Calculated properties

PBE0@PBE gives rutile-type SiO2 (uniaxial [110] strain of +1.5%) a computed lowest direct band-gap energy E_dir of 8.108 eV. As measured, unstrained SiO2 (P42/mnm) has an optical gap of 8.75 eV (single crystal, 290 K, optical absorption threshold).

HSE06@PBE gives Cs2Te3 in Cmc21, orthorhombic (+2.25% [100]/[010] shear strain) a computed lowest direct band-gap energy E_dir of 1.158 eV.